Calculated properties

At the GGA-PBEsol level, a 2D form of WTaTe4 shows a work function of 4.96 eV. According to PBE+D3(BJ), W3MoS8 (Pmm2) (-0.8% biaxial strain in the (010) plane) has a hole mass (harmonic mean over directions) of 0.693 m_e, an energy relative to the unstrained cell of 2.078 meV/atom and a mean in-plane stress, positive in tension of -2.434 GPa. At the PBE+D3(BJ) level, trigonal ordered WS0.5Se1.5 (P3m1, #156) shows a calculated smallest direct gap of 1.318 eV. At the PBE+D3(BJ) level, WMo3S8 (Pmm2) (+2.4% biaxial strain in the (001) plane) (remark: doubtful) shows a mean electron mass of 0.77 m_e. At the DFT-LDA level, monoclinic CuMgO2 (Cm, #8) shows a net moment of 0.25 μB/atom. At the HSE06@PBE level, tetragonal BiYSbO4Br (I4/mmm, #139) ((001) biaxial strain, ε = +0.75%) shows a calculated band gap of 1.75 eV. At the optB88-vdW level, Pt3NiSi8 (Cmmm) (at 5 GPa) shows a volume of 15.4 Å³/atom. According to rSCAN, hexagonal IrMo (P-6m2, #187) has a volume of 14.8 Å³/atom. As measured, IrMo (Pmma) has a volume of 14.64 Å³/atom (diffraction). At the GGA-PBEsol level, orthorhombic NbZrHf2Si4 (Pmm2, #25) shows a density of states within about 0.2 eV of the Fermi level of 0.452 states/eV per atom. At the r2SCAN meta-GGA level, trigonal ZrHfCN (P3m1, #156) (-1.2% [1-100] uniaxial strain) shows a lattice constant a of 3.180 Å, a lattice constant c of 5.537 Å, a density of 10.05 g/cm³, a mean distance to the nearest neighbour of 2.278 Å, a shortest distance from C to its first shell of neighbours of 2.271 Å and a longest distance from C to its first shell of neighbours of 2.303 Å. According to GGA-PBE, monoclinic AuCsBr3 (C2/m, #12) has a density of 5.084 g/cm³, a mean distance to the nearest neighbour of 2.800 Å, a lattice constant a of 14.21 Å, a lattice constant b of 7.941 Å, a lattice constant c of 7.937 Å and a β of the conventional cell of 123.8 °. According to GFN1-xTB (tight binding), cubic titanium dioxide (Fm-3m, #225) (at a pressure of 7.5 GPa) has a calculated band gap of 0.36 eV. In the lab, TiO2 (anatase, I41/amd) at ambient pressure shows a band gap of 3.2 eV (bulk). At the GGA-PBE level, Ag3AuCu2Sn2 (Amm2) shows a density of states within about 0.2 eV of the Fermi level of 0.270 states/eV per atom. According to WC, a 2D form of BiSbS3 (in-plane strain: -0.8%, biaxial) has a calculated band gap of 0.84 eV. According to GGA-PBE, hexagonal ZrHf5N6 (P-62m, #189) (+0.75% [0001] uniaxial strain) has a volume of 11.9 Å³/atom. At the vdW-DF2 level, tetragonal La2Sb (I4/mmm, #139) shows an energy of formation of -0.79 eV/atom. In the lab, La2Sb (I4/mmm) shows a formation enthalpy of -293.8 kJ/mol, or -1.015 eV/atom (300 K, direct-reaction isoperibol calorimetry). At the PBE+D3(BJ) level, monoclinic NbTaPdS6 (Cm, #8) (+2.25% [010] uniaxial strain) shows a volume of 18.8 Å³/atom. According to GGA-PBEsol, anatase-type tin dioxide (remark: without LO-TO splitting) has a top optical phonon of 722 cm-1. In the lab, SnO2 (rutile, P42/mnm) shows a highest zone-centre phonon of 782 cm⁻¹ (single crystal, B2g, Raman active). At the GGA-PBEsol level, rhombohedral Al2NP (R3m, #160) (-2% [1-100] uniaxial strain) shows a volume of 14.8 Å³/atom. According to PET-OMAD-S (machine-learned potential), cubic Hf2LaKO6 (Fm-3m, #225) (at a pressure of 8 GPa) has an enthalpy relative to the Amm2 structure of 37.23 meV/atom. According to GGA-PBE, cubic ordered Sr0.5Ca0.5MnO3 (Fm-3m, #225) (remark: not the ground state) has a calculated band gap of 0.00 eV. At the r2SCAN meta-GGA level, rock-salt lead selenide (Fm-3m, #225) shows a bulk modulus of 54 GPa. Experimentally, it has a bulk modulus of 54.1 GPa (298 K). At the DFT-LDA level, trigonal Ge2As2Te5 (P-3m1, #164) shows a volume of 25.9 Å³/atom. According to r2SCAN meta-GGA, orthorhombic Al2Ru (Fddd, #70) (+2% [100] uniaxial strain) has a volume of 13.9 Å³/atom. At the GGA-PBE level, cubic perovskite lead hafnate (optimization started from an orthorhombic Pmmm cell) shows a volume of 14.5 Å³/atom. In experiments on PbHfO3 (Pbam), the volume is 13.97 Å³/atom (diffraction). At the GGA-PBE level, orthorhombic ordered In0.2Ga0.6Al0.2N (Imm2, #44) shows a volume of 12.3 Å³/atom. According to GGA-PBE, tetragonal Zr3GeO8 (I-42m, #121) has an energy of formation of -3.00 eV/atom. At the DFT-LDA level, tetragonal ordered W0.5Mo0.5O3 (P4mm, #99) ((001) biaxial strain, ε = -1%) (remark: doubtful: the gap is so narrow that the bands may be crossed or inverted) shows a calculated smallest direct gap of 0.102 eV. According to PBE+D3(BJ), trigonal ReSnSSe3 (P3m1, #156) has a volume of 21.6 Å³/atom. According to GGA-PBE, cubic SRO (at a pressure of 6 GPa) (remark: not the ground state) has a net moment of 0.38 μB/atom. As measured, SrRuO3 (perovskite) at ambient pressure has a saturation moment per atom of 0.32 μB (approximate, ground state). According to r2SCAN+rVV10, monoclinic Pb2OF2 (C2/m, #12) has a mean electron mass of 0.59 m_e. At the AM05 level, orthorhombic HfAl2CaO6 (Imm2, #44) shows a calculated band gap of 4.12 eV.